Ba2NdMoO6 (P-1): calculated and measured properties

Volume: calculated: r2SCAN+U 15.67 Å³/atom | expt.: 15.36 Å³/atom (diffraction)